Simulation summary

With r²SCAN+rVV10, we obtain for Ta2CSb2 (space group R-3m) a ΔE_f of -0.34 eV atom⁻¹.
With DFT-r2SCAN, we obtain for PrPt2B2C (space group I4/mmm, no. 139) a ΔE_f of -0.69 eV atom⁻¹.
Calculations on GaC4N2H4I3 (space group P-1, no. 2) with r²SCAN+rVV10 yield an electron band mass of 8.60 mₑ.
Calculations on NaPO3 (space group P-1, no. 2) with DFT-r2SCAN yield a Bader volume averaged over Na sites of 8.3 Å^3, a Bader volume averaged over P sites of 3.0 Å^3 and a Bader volume averaged over O sites of 17.2 Å^3.
With DFT-r2SCAN, we obtain for FeNiGe (space group P63/mmc) a plasma frequency ω_p of 2.48 eV, a Fermi velocity v_F (rms) of 2.49 ×10⁵ m/s, a product of resistivity and mean free path of 21.6 ×10⁻¹⁶ Ω m², a lowest free-carrier plasma energy of 2.15 eV, a plasma frequency along the direction where it is highest of 3.04 eV and a ρλ product along the best axis of 15.6 ×10⁻¹⁶ Ω m².
With DFT-r2SCAN, we obtain for Sc3Mn2Si3 (space group Cmcm, no. 63) an avg. Bader charge (Sc) of 1.51 e, an avg. Bader charge (Mn) of -0.04 e and an avg. Bader charge (Si) of -1.49 e.
Calculations on Tl3ErSc2Se6 (space group C2/m) with r²SCAN+rVV10 shifted to the HSE06 gap (remark: 4f levels left out) yield a calculated absorption onset relative to the band gap of 1.13 eV, an E_onset (direct absorption, α = 10/μm) of 2.95 eV, a direct absorption coefficient at 589 nm of 0.26 per μm and a theoretical maximum power conversion efficiency of a 0.5 μm thick solar cell from direct absorption of 7.9 %.
Calculations on Ag3(SO4)Cl (space group P-43m, no. 215) with DFT-r2SCAN yield an average volume per atom of 15.6 Å³/atom.
With DFT-r2SCAN, we obtain for YIr3Cu2 (space group P6/mmm, no. 191) a real part of the relative permittivity at 633 nm of -13 and an imaginary relative permittivity (2nk) at 633 nm of 27.
With DFT-r2SCAN, we obtain for Zn4B6O13 (space group I-43m, no. 217) a bulk modulus B of 201 GPa. When it is measured, the bulk modulus is 196 GPa (from ultrasonic elastic constants).
With DFT-r2SCAN, we obtain for Hf3Ag2 (space group I4/mmm) a real part of the relative permittivity at 633 nm of 3.4 and an imaginary relative permittivity (2nk) at 633 nm of 24.
With DFT-r2SCAN, we obtain for Ca5Zn4Al (space group P4/mmm, no. 123) an average volume per atom of 24.6 Å³/atom.
Calculations on Fr2EuCl4 (space group I4/mmm, no. 139) with r²SCAN+rVV10 yield a Eu local moment of 6.83 Bohr magnetons.
With DFT-r2SCAN, we obtain for BaMgAuZn2 (space group Imm2, no. 44) a stiffness matrix element C11 of 60.5 GPa, a stiffness matrix element C12 of 42.0 GPa, a stiffness matrix element C13 of 39.8 GPa, a stiffness matrix element C22 of 58.5 GPa, a stiffness matrix element C23 of 43.1 GPa and a stiffness matrix element C33 of 60.7 GPa.
Calculations on Ta4Nb3Au (space group Pmmm, no. 47) with DFT-r2SCAN yield a partial DOS of Ta 5d states at E_F per eV and Ta atom of 0.79, a partial DOS of Nb 4d states at E_F per eV and Nb atom of 0.81 and a partial DOS of Au 5d states at E_F per eV and Au atom of 0.20.
Calculations on MnFe (space group Imma, no. 74) with DFT-r2SCAN yield a real part of the relative permittivity at 633 nm of -4.1 and an imaginary relative permittivity (2nk) at 633 nm of 24.